DFT results

At the DFT-LDA level, Ge2H12B2N2 (space group P2_1/c) (remark: doubtful) shows a direction-averaged hole mass mh (harmonic mean) of 2.159 m_0. According to BEEF-vdW, KHCl2 (space group P21/m) has a direction-averaged hole mass mh (harmonic mean) of 2.528 m_0. According to r2SCAN meta-GGA, RbK4CuAs2 (space group R-3m) (remark: doubtful) has a direction-averaged hole mass mh (harmonic mean) of 1.133 m_0. According to rVV10, C4H6N2S2Sn (space group Pmmn) (at 2 GPa) (remark: doubtful) has a direction-averaged hole mass mh (harmonic mean) of 2.649 m_0. At the r2SCAN meta-GGA level, CsPbBr3 (cesium lead bromide) (space group P4/mbm) (ε_biax = +1.2% in the (001) plane) shows a direction-averaged hole mass mh (harmonic mean) of 0.238 m_0, a ΔE vs. the undeformed cell of 1.127 meV atom⁻¹ and an average in-plane stress (σxx + σyy)/2 (tensile > 0) of 0.403 GPa. In experiments on unstrained CsPbBr3 (Pnma), the hole mass is 0.24 m_e (single crystal, angle-resolved photoelectron spectroscopy). According to r²SCAN+D3(BJ), Hf3Br2Cl4 (space group P3m1) has a direction-averaged hole mass mh (harmonic mean) of 0.562 m_0. According to r²SCAN+D3(BJ), C2H3AgClN (space group P2_1/m) (at 4.5 GPa) (remark: doubtful) has a direction-averaged hole mass mh (harmonic mean) of 1.706 m_0. At the mBEEF level, MgPb2Sn2Te5 (space group R3m) shows a direction-averaged hole mass mh (harmonic mean) of 0.097 m_0. At the rVV10 level, C10H8ClN3 (space group P-1) shows a direction-averaged hole mass mh (harmonic mean) of 3.789 m_0. According to DFT (PBEsol), wurtzite gallium arsenide ([0001], [1-100] shear strain component = +3.6%) (remark: doubtful: two programs disagree under PBEsol) has a direction-averaged hole mass mh (harmonic mean) of 0.183 m_0. Experiment gives unstrained GaAs (zinc blende, F-43m) a hole mass of 0.5 m_e. At the r²SCAN+D3(BJ) level, CClN (space group Pmmn) (at 1.5 GPa) (remark: doubtful) shows a direction-averaged hole mass mh (harmonic mean) of 2.593 m_0. According to HSE06 hybrid DFT, InHOSe (space group P2_1/m) (remark: doubtful) has a direction-averaged hole mass mh (harmonic mean) of 0.479 m_0.